DFT results

According to GGA-PBEsol, Fe₆LiGe₄ [R3̄m, No. 166] has a lattice constant a of 4.945 Å, a lattice constant c of 19.06 Å, a density of 7.807 g/cm³, a mean distance to the nearest neighbour of 2.416 Å and a shortest distance between two atoms of 2.404 Å. Experiment gives it a = 5.052, c = 19.675 Å (powder X-ray diffraction). Experiment gives Fe6LiGe4 (monoclinic, C2/m) a density of 7.1 g/cm³ (directly measured, not X-ray density).
According to revPBE+D3, ZnCdSeTe (112̄0) [R3m, No. 160] (t_film = 19.7 Å) has an ionization energy of 5.27 eV.